{"formula": "GaNbP₂O₁₂S", "sg": "Cc", "xc": "r²SCAN", "volume [Å³/atom]": 13.6}
{"formula": "LiNa₂AsBr₆", "sg": "R3", "xc": "r2SCAN+rVV10", "volume [Å³/atom]": 28.0}
{"formula": "Hf₇Sc", "sg": "Immm", "xc": "r²SCAN", "volume [Å³/atom]": 22.7}
{"formula": "AuSCl", "sg": "P1̄", "xc": "r2SCAN+rVV10", "volume [Å³/atom]": 23.5}
{"formula": "NdLa₃O₄Se₃", "sg": "Amm2", "xc": "r²SCAN", "volume [Å³/atom]": 20.9}
{"formula": "PbAgCl₃", "sg": "Cm", "xc": "r2SCAN+rVV10", "volume [Å³/atom]": 27.6}
{"formula": "AlMgLa₂", "sg": "P4/mmm", "xc": "r²SCAN", "volume [Å³/atom]": 29.6}
{"formula": "Li4PoO5", "sg": "P-1", "xc": "r²SCAN", "volume [Å³/atom]": 9.8}
{"formula": "Cs3RbMn2I8", "sg": "P-3m1", "xc": "r2SCAN+U+rVV10", "volume [Å³/atom]": 49.6}
{"formula": "Cs2Zr7CI18", "sg": "R-3", "xc": "r2SCAN+rVV10", "volume [Å³/atom]": 35.1}
{"formula": "CrLiGeS₃", "sg": "P2₁/m", "xc": "r2SCAN+rVV10", "volume [Å³/atom]": 17.8}
{"formula": "Li2Mo4O13", "sg": "P-1", "measured": "Li2Mo4O13 (P21): volume = 13.11 Å³/atom (153 K, diffraction)", "xc": "r²SCAN", "volume [Å³/atom]": 13.2}
{"formula": "V₂CsSbO₈", "sg": "P3̄", "xc": "r²SCAN", "volume [Å³/atom]": 17.4}
{"formula": "SnAu₅Ag", "sg": "C2/c", "xc": "r²SCAN", "volume [Å³/atom]": 18.9}
{"formula": "ScLiCs₂Br₆", "sg": "R3̄m", "xc": "r2SCAN+rVV10", "volume [Å³/atom]": 31.4}
{"formula": "PtRhNiNb", "sg": "I4̄m2", "xc": "r²SCAN", "volume [Å³/atom]": 14.2}
{"formula": "YCe₅N₆", "sg": "C2/m", "xc": "r²SCAN", "volume [Å³/atom]": 16.1}
{"formula": "AlV₇", "sg": "Cmmm", "xc": "r²SCAN", "volume [Å³/atom]": 13.5}
{"formula": "PuCl₂", "sg": "P3̄m1", "xc": "r2SCAN+rVV10", "volume [Å³/atom]": 26.3}
{"formula": "C₃H₆N₈", "sg": "P1̄", "measured": "volume = 8.57 Å³/atom (150 K, diffraction)", "xc": "r2SCAN+rVV10", "volume [Å³/atom]": 8.2}
{"formula": "AuAg₂Pd₆", "sg": "Fmmm", "xc": "r²SCAN", "volume [Å³/atom]": 15.7}
{"formula": "In₂Sc₄CN", "sg": "P3̄m1", "xc": "r²SCAN", "volume [Å³/atom]": 17.8}
{"formula": "Ba2HgBiAs", "sg": "Cmc21", "xc": "r2SCAN+rVV10", "volume [Å³/atom]": 35.3}
{"formula": "orthorhombic chromium molybdate", "xc": "r2SCAN+U", "volume [Å³/atom]": 16.1}